Computed values

PET-OMAD-S (machine-learned potential) gives rhombohedral BaO₃Ti (at p = 8 GPa) an atomic volume of 12.0 Å³/atom. Measurements on BaO3Ti (R3m) at ambient pressure find a volume of 12.85 Å³/atom (diffraction). HSE06 predicts that Ti2MoSi2 (C2/m) has a calculated band-gap energy of 0.00 eV. BEEF-vdW gives cubic intermetallic TiRhCuGa (F4̄3m) a lowest optical phonon frequency at Γ (imaginary shown as negative) of 113.2 1/cm. LAK predicts that hexagonal intermetallic LaIrZn (P6̄m2) has a ΔE_f of -0.68 eV/atom. rVV10 predicts that TiTe2 (P63/mmc) has an electronic DOS in a window of about ±0.2 eV centered on the Fermi energy of 0.838 states/eV per atom. PET-MAD-S 1.6 (machine-learned potential) predicts that tetragonal intermetallic TiNbRu (I4mm) has a Voigt–Reuss–Hill shear modulus of 85.37 GPa, an isotropic Young's modulus in the Voigt–Reuss–Hill (VRH) scheme of 218.6 GPa, an elastic stiffness c11 of 299.0 GPa, an elastic stiffness c12 of 112.0 GPa, an elastic stiffness c13 of 110.8 GPa and an elastic stiffness c33 of 235.3 GPa. LDA predicts that LiCoBr4 (I-4) has an atomic volume of 25.5 Å³/atom. PBEsol gives Ti2Ta2N3 (I4/mmm) a bulk modulus B of 293 GPa. PET-OMAD-S (machine-learned potential) predicts that Cu2SnTe3 (Imm2) (+3% biaxial strain in the (010) plane) has an atomic volume of 29.1 Å³/atom. PBEsol predicts that triclinic calcium zinc mercury arsenide (Ca₄ZnHg₃As₄) (P1) (remark: doubtful) has a total (electronic + ionic) dielectric constant of 24.7. PBEsol predicts that Na2BaSrBi2 (P-4m2) has an elastic stiffness c13 of 14.00 GPa, an elastic stiffness c33 of 39.83 GPa, an elastic stiffness c44 of 8.54 GPa, a Voigt-Reuss-Hill Poisson ratio ν_VRH of 0.302, an isotropic aggregate V_P of 2.749 km/s and a shear sound speed (polycrystalline) of 1.464 km/s. BEEF-vdW predicts that hexagonal intermetallic Cd₃Ag₃Al₂ (P6̄2m) has an electronic DOS in a window of about ±0.2 eV centered on the Fermi energy of 0.297 states/eV per atom. r2SCAN gives hexagonal intermetallic LaRh₂Zn₃ (P6/mmm) a room-temperature resistivity of 21.2 uOhm cm. optB88-vdW gives tetragonal intermetallic Ti₆Zn₂AlIn₃ (I4mm) a calculated band-gap energy of 0.00 eV. r2SCAN predicts that Pt8B3C (P4/mmm) has an atomic volume of 12.9 Å³/atom. rVV10 predicts that HfSSe (P3m1) (-2% biaxial strain in the (0001) plane) has an atomic volume of 23.5 Å³/atom.